Calculated properties

Q: What does r²SCAN+rVV10 give for TaNbAs2 (Imm2)?
A: The E_form is -0.7 eV per atom.

Task: estimate the r2SCAN result for ScRh2In (P4/mmm).
Answer: E_form -0.9 eV per atom

Task: estimate the r²SCAN+U result for HgHfV2O8 (P-1).
Answer: E_form -2.4 eV per atom

Q: What does r2SCAN give for LuMgGaO4 (R3m)?
A: The E_form is -3.0 eV per atom.

Task: estimate the r2SCAN result for ZnIn3AsSe4 (R3m).
Answer: E_form -0.7 eV per atom

Task: estimate the r2SCAN result for Hf2ZrB2C2 (R-3m).
Answer: E_form -1.0 eV per atom

Task: estimate the r²SCANh result for Al2AsP (P-4m2).
Answer: E_form -0.7 eV per atom

Task: estimate the r2SCAN result for Co4Mn19S14 (Amm2).
Answer: E_form -0.8 eV per atom

Q: What does r²SCAN+rVV10 give for Y2MgZrS6 (P21/c)?
A: The E_form is -2.1 eV per atom.

In experiments on CuInSe2 (I-42d), the formation enthalpy is -200 kJ/mol.
Task: estimate the r2SCAN result for chalcopyrite copper indium diselenide (I-42d).
Answer: E_form -0.6 eV per atom

Task: estimate the r²SCAN+U result for CsCuO (I41/acd).
Answer: E_form -1.1 eV per atom

Q: What does r2SCAN give for AcPb3 (R-3m)?
A: The E_form is -0.5 eV per atom.

Task: estimate the r²SCAN+U result for Sr3Ni2O5 (Immm).
Answer: E_form -2.2 eV per atom

Task: estimate the r2SCAN result for CaNi3O6 (Cmmm).
Answer: E_form -1.4 eV per atom

Q: What does r²SCAN+U give for Er2Mo2O7 (I41/a)?
A: The E_form is -3.0 eV per atom.

Task: estimate the r2SCAN result for Sm9Ga4 (I4/m).
Answer: E_form -0.5 eV per atom

Q: What does r2SCAN give for LaNiO (R-3m)?
A: The E_form is -2.0 eV per atom.

Q: What does HSE06 give for Li2PtC6 (R-3m)?
A: The E_form is 0.6 eV per atom.

Q: What does r2SCAN give for HfZr3N4 (P3m1)?
A: The E_form is -1.8 eV per atom.

Measurements on GeTe (R3m) find a formation enthalpy of -49.6 kJ/mol (at 298 K).
Q: What does r²SCAN+rVV10 give for GeTe (P63mc)?
A: The E_form is -0.1 eV per atom.

Q: What does HSE06 give for GeSi (P21)?
A: The E_form is 0.0 eV per atom.

Task: estimate the r2SCAN result for ScTiTaMoC4 (P63mc).
Answer: E_form -0.7 eV per atom

Task: estimate the r²SCAN+U result for MgNb2O4 (Pnnm).
Answer: E_form -2.8 eV per atom

Q: What does r2SCAN give for ScZrNi4B4C2 (P4mm)?
A: The E_form is -0.5 eV per atom.

Q: What does r²SCANh give for Ca3HgTi4O12 (P21/m)?
A: The E_form is -3.1 eV per atom.

Experiment gives SiC (F-43m) a formation enthalpy of -62.7 kJ/mol (3C, 298 K).
Task: estimate the r²SCANh result for 3C-silicon carbide.
Answer: E_form -0.3 eV per atom

Task: estimate the PBEsol result for Ni3CuGe2 (P6/mmm).
Answer: E_form -0.1 eV per atom

As measured, AuSe (C2/m) has a formation enthalpy of -8.361 kJ/mol (powder, 298.15 K, EMF of solid-state galvanic cells).
Q: What does rev-vdW-DF2 give for beta-gold monoselenide (C2/m)?
A: The E_form is -0.1 eV per atom.

Q: What does r2SCAN give for LaCu2Ga8 (I4/mmm)?
A: The E_form is -0.3 eV per atom.

Q: What does r2SCAN give for ZnSnO2 (C2/m)?
A: The E_form is -1.4 eV per atom.

Task: estimate the r²SCAN+rVV10 result for Sm6Ni20As13 (P-6).
Answer: E_form -0.8 eV per atom

Q: What does r²SCAN+U give for Cu9Cd3O16 (P-4)?
A: The E_form is -0.8 eV per atom.